Simulation summary

* orthorhombic Ba3Si4Te(100) surface (space group Pnma, no. 62): r²SCAN surface energy σ 0.4 J/m2
* zircon-type LuAsO4: r²SCAN atomic volume 13 Å^3/atom [experimental value: volume 12.53 Å³/atom (diffraction)]
* Cu3VSe4 (space group P-43m): r²SCAN calculated E_g 1.0 eV
* orthorhombic Zr3Si2AsSe3 (space group Pmmn, no. 59): r²SCAN E_f -1.2 eV atom⁻¹
* Ca4Nb2O9 (space group P-3c1), (0001) surface: r²SCAN surface energy σ 0.9 J/m2
* tetragonal TaTe4 (space group P4/ncc, no. 130): r²SCAN+rVV10 bulk modulus 42 GPa
* Pb2InTe2Br (space group Immm): r²SCAN+rVV10 atomic volume 34 Å^3/atom
* triclinic As6S5 (space group P1, no. 1), treated as non-magnetic: r²SCAN+rVV10 atomic volume 26 Å^3/atom
* Aurivillius-phase PbBi2Nb2O9 (space group Cmc21, no. 36): HSE06 calculated direct band gap 3.86 eV
* orthorhombic TaNiTe2(010) surface (space group Pmna, no. 53): RPBE ΔE_H (RPBE) 0.72 eV, RPBE-calculated adsorption energy E_ads for OH 1.59 eV, E_ads(H) − E_ads(OH) (RPBE) -0.87 eV
* rhombohedral Pb21BiV6O28(PO4)7 (space group R3, no. 146): r²SCAN+rVV10 magnetization M 0.0 Bohr magnetons per atom
* Al2VO4 (space group Imma): r²SCAN+U crystal density 4.17 g/cm3, energy above the lowest-energy combination of other phases 60 meV atom⁻¹
* cubic Fe2PtGa (space group F-43m, no. 216): r²SCAN E_f -0.3 eV atom⁻¹
* hexagonal KThPt4 (space group P6/mmm, no. 191): r²SCAN calculated E_g 0.0 eV
* cubic Ti13O15 (space group Pm-3n, no. 223): r²SCAN E_f -2.8 eV atom⁻¹
* monoclinic Ga3SnTe4 (space group C2/m, no. 12): r²SCAN+rVV10 E_f -0.3 eV atom⁻¹
* triclinic Mn2GeSi4O12 (space group P-1, no. 2): r²SCAN+U+rVV10 E_f -2.6 eV atom⁻¹
* orthorhombic K2MgSn (space group Cmcm, no. 63): r²SCAN magnetization M 0.0 Bohr magnetons per atom
* rhombohedral LaY3ON3 (space group R3m, no. 160): r²SCAN+rVV10 crystal density 6.31 g/cm3, cohesive energy per atom 6.58 eV atom⁻¹, DOS at E_F 0.127 per eV per atom
* tetragonal LaCo2Al9 (space group I41/amd, no. 141): r²SCAN atomic volume 16 Å^3/atom
* rhombohedral GdCd7Zn8GeTe7Se8(11-20) surface (space group R3m, no. 160): r²SCAN+rVV10 surface energy σ 0.5 J/m2
* Ba2Hf6N9 (space group P-31m): r²SCAN atomic volume 15 Å^3/atom
* monoclinic PbCd3Si2O9 (space group P21/c, no. 14): r²SCAN shear modulus of elasticity 49 GPa, Young's modulus E 129 GPa
* tetragonal Pd5GaAs (space group P4/mmm, no. 123): r²SCAN bulk modulus 169 GPa